DFT results

Formula & Space group & Case & experiment & Theory & Remark & Result \\
\hline
Ba$_{3}$O$_{6}$Y$_{2}$ & I4/mmm & - & - & r2SCAN & - & electronic permittivity 3.86; lowest optical vibration at Γ 41 cm⁻¹; highest vibration at Γ, with the longitudinal shift 647 cm⁻¹; mean frequency of the polar vibrations 51 cm⁻¹; least principal static permittivity 21.2 \\
GaTe$_{6}$Y$_{3}$ & Cmc2$_{1}$ & - & - & r2SCAN & - & bulk modulus 43 GPa \\
GaO$_{7}$SbY$_{2}$ & Imma & wavelength: 248, thickness: 2000, diameter: 50, bias: 3, gap: HSE06, bands: semilocal, shift: -0.8 & - & a photodiode's simulation (drift-diffusion from r2SCAN and HSE06, with an input set by hand) & with an input set by hand & photodiode bandwidth 3.75 GHz; quantum efficiency at 248 nm 100 %; bandwidth-efficiency product 3.75 GHz; saturation current density 419.0 A/cm² \\
TiWRe2 & Fm-3m & (111) surface & - & r2SCAN & - & surface energy 3.7 J/m2 \\
N$_{5}$TiZr$_{4}$ & I4/m & - & - & r2SCAN & - & bulk modulus 263 GPa \\
O$_{3}$SrTe & P2$_{1}$/c & - & O3SrTe (C2): volume = 17.89 Å³/atom (295 K, diffraction) & HSE06 & - & volume 17 Å³/atom \\
L12 Pd$_{3}$Ti & Pm$\bar{3}$m & - & - & r2SCAN, from the Fermi surface & - & mean plasma frequency 2.63 eV \\
AsIn$_{4}$P$_{3}$ & P$\bar{4}$3m & temperature: 300 & - & r2SCAN+rVV10 & - & lattice thermal conductivity in its best direction at 300 K by the Boltzmann equation in r2SCAN 41.24 W/(m K); mean lattice thermal conductivity with one isotope of each element at 300 K by the Boltzmann equation in r2SCAN 41.40 W/(m K); share of the heat-carrying phonons' scattering that is by four-phonon collisions at 300 K by the Boltzmann equation in r2SCAN 29.0 %; free path beyond which half of the heat is carried at 300 K by the Boltzmann equation in r2SCAN 747.6 nm; lattice thermal conductivity along a at 300 K by the Boltzmann equation in r2SCAN 41.24 W/(m K); lattice thermal conductivity along b at 300 K by the Boltzmann equation in r2SCAN 41.24 W/(m K) \\
HfZn & Pm-3m & - & - & r2SCAN & - & volume 18 Å³/atom \\
B$_{2}$F$_{2}$O$_{3}$Sr & P31m & - & - & rev-vdW-DF2 & - & density 4.10 g/cm³; energy above competing phases 15 meV/atom \\
AgBi(CO3)2 & R3m & - & - & HSE06 with spin-orbit coupling & - & excess of the least direct gap over the band gap with spin-orbit coupling in HSE06 0.26 eV; overall share of the valence edge's spins on one axis in HSE06 48 %; valley splitting of the valence edge in HSE06 0.000 meV; share of Rashba's pattern in the conduction edge's spins in HSE06 0.00 %; share of Rashba's pattern in the valence edge's spins in HSE06 86 % \\
Dy$_{2}$O$_{3}$ & Ia$\bar{3}$ & temperature: 300 & - & Boltzmann equation in PET-OMat, on a structure that the potential relaxed and DFT didn't & - & share of the lattice thermal conductivity that is tunnelling between modes at 300 K by the Boltzmann equation in a learned potential 8.00 %; share of the heat-carrying phonons' scattering that is by four-phonon collisions at 300 K by the Boltzmann equation in a learned potential 3.0 %; free path beyond which half of the heat is carried at 300 K by the Boltzmann equation in a learned potential 138.9 nm; lattice thermal conductivity along a at 300 K by the Boltzmann equation in a learned potential 10.68 W/(m K); lattice thermal conductivity along b at 300 K by the Boltzmann equation in a learned potential 10.68 W/(m K); lattice thermal conductivity along c at 300 K by the Boltzmann equation in a learned potential 10.68 W/(m K) \\
Ba3LaLu2ScO9 & I4mm & - & - & r2SCAN & - & magnetic moment 0.0 μB/atom \\
S$_{4}$Sn$_{5}$Te & Cmc2$_{1}$ & - & - & r2SCAN & - & volume 28 Å³/atom \\
B$_{3}$BeTi$_{2}$ & Imma & - & - & r2SCAN & - & formation energy -0.9 eV/atom \\
GaPb$_{5}$Y$_{2}$ & P4/mmm & - & - & r2SCAN & - & highest vibration at Γ, without the longitudinal shift 141 cm⁻¹; lowest optical vibration 44 cm⁻¹; frequency of Y in step with its own copies 100 cm⁻¹ \\
BeSi$_{2}$Tc$_{5}$ & I4/mcm & (2 1 1) face & - & r2SCAN & - & work function 4.7 eV \\
Sb$_{4}$SeTe$_{5}$ & R$\bar{3}$m & - & - & r2SCAN+rVV10 & - & volume 32 Å³/atom \\
Hf2Mo3Si & P63/mmc & (10-12) surface & - & r2SCAN & - & work function 3.9 eV \\
Mn$_{3}$Ni$_{2}$Zn & C2/m & - & - & r2SCAN & - & largest atomic moment 3.58 μB; magnetisation 0.00 T; size of the spin polarisation at Fermi level 0.00 %; lead of parallel spins over the best other order -60 meV per magnetic atom \\
NaSi$_{2}$ & P$\bar{3}$m1 & - & - & optB86b-vdW & - & computed band gap 0.0 eV \\
Bi$_{2}$SnSr & I$\bar{4}$2d & temperature: 300, bands: hse06, doping: 20 & - & Boltzmann transport with scattering in proportion to the density of states (r2SCAN's bands fitted to HSE06's, with spin-orbit coupling) & - & Seebeck coefficient with 10²⁰ electrons per cm³ at 300 K, with scattering in proportion to the density of states 38 μV/K; Seebeck coefficient with 10²⁰ holes per cm³ at 300 K, with scattering in proportion to the density of states 38 μV/K \\
Ge2Po2Te3 & R-3m & - & - & r2SCAN+D4 & - & density 7.19 g/cm³; energy above competing phases 98 meV/atom; states at Fermi level 0.063 per eV per atom \\
CMoNTa & P3m1 & spin-orbit: if heavy & - & the bands' velocities (r2SCAN, with PBEsol's spin-orbit correction) & - & plasma energy in r2SCAN, with any correction for spin-orbit coupling 1.78 eV \\
HgSn8 & Pmm2 & (100) surface & - & r2SCAN+rVV10 & - & work function 4.2 eV \\
IrSr$_{2}$ & Fm$\bar{3}$m & - & - & r2SCAN+rVV10 & - & volume 31 Å³/atom \\
B3 BeS & - & - & - & r2SCAN+rVV10 & - & magnetic moment 0.0 μB/atom \\
LiHg2GaSe4 & I-42m & - & - & HSE06+D3 & - & magnetic moment 0.0 μB/atom \\
Ge$_{3}$In$_{2}$S$_{2}$Si & P3m1 & - & - & r2SCAN+rVV10 & - & density 4.63 g/cm³; energy above competing phases 18 meV/atom; cohesive energy 3.90 eV/atom \\
CoNiGe4 & P4/mmm & spin-orbit: if heavy & - & r2SCAN with the coupling to phonons & - & Sommerfeld coefficient γ in r2SCAN, with any correction for spin-orbit coupling 4.28 mJ/(mol K²) \\
C$_{6}$Ca$_{2}$Y & C2/m & - & - & r2SCAN & - & bulk modulus 78 GPa \\
rhombohedral BiFeO$_{3}$ & R3c & - & - & r2SCAN+U+rVV10 & - & formation energy -1.6 eV/atom \\